Computed values

Q: What does DFT-PBEsol give for AlRh (space group P6<sub>3</sub>/mmc)?
A: The density of states within about 0.2 eV of the Fermi level is 0.664 states/eV per atom, the mean Fermi velocity is 5.098 10⁵ m/s, the shear modulus (Hill average) is 75.10 GPa, the Young's modulus (Hill average) is 198.9 GPa, the elastic constant C11 is 278.8 GPa and the elastic constant C12 is 102.1 GPa.

Task: estimate the PET-OMat-S (machine-learned potential) result for ZrSiC2 (space group P3m1) (-1.2% uniaxial strain along [11-20]).
Answer: volume 13.5 Å³/atom

Q: What does DFT-PBE give for Cl<sub>3</sub>FNa<sub>4</sub> (space group Pm-3m)?
A: The volume is 21.0 Å³/atom.

Task: estimate the DFT-PBE result for BiKS<sub>2</sub> (space group R-3m) (remark: doubtful).
Answer: hole mass (harmonic mean over directions) 1.980 m_e

Q: What does PET-OMAD-S (machine-learned potential) give for AlIn<sub>2</sub>Sb<sub>3</sub> (space group P3m1) (remark: without LO-TO splitting)?
A: The highest zone-center phonon is 307 cm-1.

Task: estimate the DFT-PBEsol result for layered lithium cobalt oxide (space group R-3m, rhombohedral) (biaxial ε∥ = -3%, (10-10) plane).
Answer: energy relative to the unstrained cell 15.60 meV/atom

Q: What does DFT-PBE give for AlB2-type B<sub>2</sub>Zr?
A: The resistivity times mean free path, ρλ (along c) is 25.26 10⁻¹⁶ Ω m².

When unstrained Au (Fm-3m) is measured, the plasma energy is 9.03 eV (Drude fit by eye to infrared optical constants).
Q: What does DFT-PBEsol give for Au (+1.5% biaxial strain in the (110) plane)?
A: The density of states within about 0.2 eV of the Fermi level is 0.286 states/eV per atom, the mean Fermi velocity is 13.34 10⁵ m/s, the Drude plasma energy (mean over directions) is 8.879 eV, the resistivity times mean free path, ρλ (mean over directions) is 8.438 10⁻¹⁶ Ω m² and the mean in-plane stress, positive in tension is 2.752 GPa.

Task: estimate the DFT-PBE result for CuTaW<sub>2</sub> (space group F-43m).
Answer: calculated band gap 0.00 eV

When Ag2F (P-3m1) is measured, the volume is 14.56 Å³/atom (diffraction).
Task: estimate the DFT-r2SCAN result for silver subfluoride (Ag2F) (space group P-3m1).
Answer: volume 14.8 Å³/atom

Measurements on AsB (F-43m) find a highest zone-centre phonon of 697.7 cm⁻¹ (zinc blende, single crystal, Raman spectroscopy).
Task: estimate the PBE+D3 result for cubic AsB (remark: without LO-TO splitting).
Answer: highest zone-center phonon 694 cm-1

Task: estimate the TPSS result for AlBN2 (space group P-4m2) (+4.5% shear strain between [001] and [100]).
Answer: calculated band gap 2.61 eV